Compound, Symmetry, System, Theory, Result, lab value
cubic Pt3Bi2Se2, I213, "P on the Se site, 1 out of 8", r²SCAN, cell length a 8.599 angstrom; average distance from the impurity site to the 3 nearest atoms 2.280 angstrom; relative change in mean atomic volume -0.316 %, -
rhombohedral Mg3In2O6, R3m, "Zn on the In site (5-fold site), 1 out of 6", r²SCAN, cell length a 3.364 angstrom; lattice constant c 41.78 angstrom; average distance from the impurity site to the 5 nearest atoms 2.128 angstrom; relative change in mean atomic volume -2.630 %, -
trigonal CsGeO6I, P312, -, r²SCAN, cell length a 5.042 angstrom; lattice constant c 6.881 angstrom, -
LiCO2, P21/c, -, PBEsol, cell length a 3.994 angstrom; b 4.758 angstrom; lattice constant c 9.847 angstrom, "a = 3.4 Å (diffraction, on the paper's own axes)"
tetragonal Ta3B2, P4/mbm, "Te on the B site, 1 out of 12", r²SCAN, cell length a 6.279 angstrom; lattice constant c 3.340 angstrom; mean nearest-neighbor distance dNN of the dopant site 2.300 angstrom; relative change in mean atomic volume 4.825 %, -
tetragonal HfZr4C4, I4/m, -, r²SCAN, cell length a 7.447 angstrom; lattice constant c 4.695 angstrom; crystal density 7.544 g cm⁻³; mean nearest-neighbour (NN) spacing 2.245 angstrom; minimum atomic pair distance r_min 2.236 angstrom, -
Mg4ZrNb3N8, R-3m, -, r²SCAN, cell length a 6.187 angstrom; lattice constant c 15.45 angstrom, -
PbRu2O6, P-31m, -, r²SCAN, cell length a 5.266 angstrom; lattice constant c 4.991 angstrom, -